Formula  Space group  System  Method  Remark  Ionization potential (IP) [eV]  lab value
ordered InP0.2As0.8 (100)  #44  4.3 Å thick film  r²SCAN  -  5.38  -
HgGaSbTe  R3m  (11-20) surface, 11.1 Å film  r²SCAN  -  4.96  -
cubic CeO2 (111)  -  12.5 Å thick film  optB88-vdW  -  6.44  CeO2 (Fm-3m): ionisation energy 7.55 eV (film, (111) face, photoelectron spectroscopy)
Ca2MgPAs  Cmc21  (110) surface, 12.2 Å film  HSE06  -  3.46  -
LaTaO4  I41/a  (001) surface, 5.7 Å film  r²SCAN  -  6.93  -
KTlCl2 (110)  #225  8.0 Å thick film  PBEsol  -  5.61  -
Sr2VN3 (001)  #15  18.3 Å thick film  LDA  -  4.19  -
LiSnBr3  P21/m  (010) surface, 8.6 Å film  MS-PBEl  -  6.21  -
MgHg4STe4 (100)  #119  4.5 Å thick film  PBEsol  -  5.23  -
Hf3S4SeTe  #8  atomically thin sheet, 2 ML  LDA  doubtful  5.35  -
Mg2SSe  Pmmn  (100) surface, 7.5 Å film  LDA  -  5.49  -
Pb4SnS5  I4/m  (100) surface, 13.9 Å film  LDA  -  4.50  -
Pb4SnSe5 (100)  #12  12.4 Å thick film  HSE06  -  4.82  -
Hf3SnS8  P2/m  sheet, 2 layers  LDA  -  6.76  -
CaMg5P4  P-3m1  (11-20) surface, 6.3 Å film  HSE06  -  4.96  -
LaCoN3 (100)  #2  8.1 Å thick film  r²SCAN  -  2.86  -
TiGeO4  I-4m2  (100) surface, 5.6 Å film  PBEsol  -  6.78  -
ordered HgS0.5Se0.5 (110)  #122  12.7 Å thick film  PBEsol+D3(BJ)  -  5.41  -
AgBS2 (001)  #15  11.6 Å thick film  HSE06  -  6.77  -
SnGeSeTe (11-20)  #160  8.4 Å thick film  WC  -  4.80  -
MgCd3STe3 (11-20)  #160  11.2 Å thick film  PBEsol  -  5.49  -
AgTlO2 (11-20)  #166  5.1 Å thick film  PBEsol  -  5.34  -
BaSrCrO4 (010)  #11  5.8 Å thick film  r²SCAN  -  3.34  -
K2Li2SnTe4  Fmm2  (110) surface, 17.3 Å film  r²SCAN  -  5.67  -